Calculated properties

rVV10 predicts that LiCrGe2O6 pyroxene (remark: in its own antiferromagnetic order) has a net moment of 0.00 μB per atom.
revTPSS gives B2 ZrRu a net moment of 0.00 μB per atom.
r²SCANh predicts that lacunar spinel GaNb4S8 has a net moment of 0.00 μB per atom.
r²SCAN+D4 predicts that Yb2Ti2O7 [Fd-3m, no. 227] has a net moment of 0.18 μB per atom.
r2SCAN meta-GGA predicts that AuBe5-type ZrNi5 [F-43m] has a net moment of 0.26 μB per atom.
AM05 predicts that spinel FeV2O4 has a net moment of 0.01 μB per atom. Experiment gives it a saturation moment per atom of 0.279 μB (spinel).
DFT-LDA gives kieserite-type FeSO4·H2O (remark: in its own antiferromagnetic order) a net moment of 0.00 μB per atom.
rev-vdW-DF2 gives dioptase (CuSiO3·H2O) (remark: in its own antiferromagnetic order) a net moment of 0.00 μB per atom.
r²SCANh gives pyrite-type MnSe2 [Pa-3, no. 205] (remark: in its own antiferromagnetic order) a net moment of 0.00 μB per atom. When MnSe2 (P-3m1) is measured, the saturation moment per atom is 1.3 μB (monolayer, film, approximate, MBE-grown on GaSe-seeded GaAs).
revPBE predicts that EuB6 [Pm-3m, no. 221] has a net moment of 0.98 μB per atom. Measurements on EuB6 (Pm-3m) find a net moment of 1 μB/atom.
vdW-DF-cx gives CuMnO2 [C2/m] (remark: in its own antiferromagnetic order) a net moment of 0.00 μB per atom.
revPBE predicts that TaCl3 [C2/m] (remark: it relaxed far from the starting structure) has a net moment of 0.00 μB per atom.
AM05 predicts that CuAl2-type FeGe2 (remark: in its own antiferromagnetic order) has a net moment of 0.00 μB per atom.
DFT (PBEsol) predicts that GdPt [Pnma, no. 62] has a net moment of 3.57 μB per atom. Experimentally, GdPt (Pnma) has a net moment of 3.35 μB/atom (at 4.2 K, from the spontaneous magnetisation).
r²SCAN+rVV10 predicts that BaMn2Sb2 [I4/mmm, no. 139] (remark: in its own antiferromagnetic order) has a net moment of 0.00 μB per atom.
vdW-DF-cx predicts that skutterudite CeFe4P12 has a net moment of 0.00 μB per atom.
SCAN gives L12 CrPt3 [Pm-3m, no. 221] a net moment of 0.79 μB per atom. Experiment gives it a saturation moment per atom of 0.545 μB (Cu3Au type, 0 K, ordered state).
RPBE gives GdPd [Cmcm, no. 63] (remark: in its own antiferromagnetic order) a net moment of 0.00 μB per atom.
revPBE+D3 gives GdIr2 [Fd-3m] a net moment of 2.34 μB per atom. Experiment gives it a net moment of 2.33 μB/atom (roughly, by magnetic measurements).
r²SCAN+D3 predicts that EuCdGeS4 [Ama2, no. 40] (remark: in its own antiferromagnetic order) has a net moment of 0.00 μB per atom.
DFT (PBEsol) gives perovskite SmCrO3 (remark: in its own antiferromagnetic order; 4f moments left out) a net moment of 0.00 μB per atom.
revPBE+D3 gives Ni3(BO3)2 [Pnnm] (remark: D3 may have made this false; in its own antiferromagnetic order) a net moment of 0.00 μB per atom.
revPBE+D3 predicts that Ce3Pd3Bi4 [I-43d, no. 220] has a net moment of 0.00 μB per atom.
r²SCAN0 gives lacunar spinel GaV4Se8 [F-43m, no. 216] a net moment of 0.54 μB per atom. Experiment gives GaV4Se8 (rhombohedral distorted lacunar spinel, R3m) a saturation moment per atom of 0.06538 μB (1.8 K, SQUID magnetometry).
rVV10 gives C15 GdAl2 a net moment of 2.46 μB per atom. In the lab, it shows a saturation moment per atom of 2.277 μB (pendulum magnetometer).
rev-vdW-DF2 gives MoI2 [Cmce, no. 64] a net moment of 0.00 μB per atom.
RPBE predicts that Eu9MgB20O41S2 [P63/m, no. 176] (remark: it relaxed far from the starting structure) has a net moment of 0.78 μB per atom.
SCAN gives CuCrO2 [R-3m] (remark: in its own antiferromagnetic order) a net moment of 0.00 μB per atom.
HSE06 hybrid DFT gives delta3-MoN a net moment of 0.00 μB per atom.
r²SCAN0 gives beta-MnS [F-43m, no. 216] (remark: in its own antiferromagnetic order) a net moment of 0.00 μB per atom.
vdW-DF2 gives L12 ThRh3 a net moment of 0.00 μB per atom.
r²SCAN0 predicts that Cr2N [P-31m] (remark: in its own antiferromagnetic order) has a net moment of 0.00 μB per atom.